CrNbO4 in Pnc2 | r²SCAN+rVV10 | formation energy from the elements: -2.76 eV/atom
UGe2 in P21/m | r2SCAN meta-GGA | largest local moment: 2.25 μB | saturation magnetisation μ_0M_s: 0.00 T | unsigned degree of spin polarisation at E_F: 0.0 % | magnetic energy difference ΔE = E_other − E_FM (lowest-energy other order): -47 meV per magnetic atom; vs experiment: UGe2 (Cmmm): saturation magnetisation = 0.24 T; UGe2 (orthorhombic, Cmmm): ordered moment = 1.48 μB (for U)
LiBO2 in I-42d | G0W0 with the Bethe-Salpeter equation (from r²SCAN) | calculated G0W0+BSE optical gap: 10.18 eV | energy of the lowest-lying direct excitonic state at the G₀W₀+BSE level: 10.27 eV | calculated electron–hole binding energy counted in the optical gap E_opt: 0.65 eV; vs experiment: LiBO2 (P21/c): optical gap = 7.56 eV (vacuum-UV transmission cutoff)
AsLuPd in #216 | r2SCAN meta-GGA | formation energy from the elements: -1.15 eV/atom
BiIrOS2 in #12 | r²SCAN+D4 | net magnetic moment μ: 0.00 Bohr magnetons per atom
As4Rh6Sr in #187 | r2SCAN meta-GGA | calculated density: 9.57 g/cm^3 | formation energy ΔE_cp relative to the most competing phases: 11 meV/atom | atomisation energy per atom: 4.85 eV/atom | density of states at the Fermi level: 0.48 per eV per atom
Cr2Si2Y in #139 | r2SCAN meta-GGA | compression modulus: 101 GPa
AlB2Na3O6 in #164 | r2SCAN meta-GGA | net magnetic moment μ: 0.00 Bohr magnetons per atom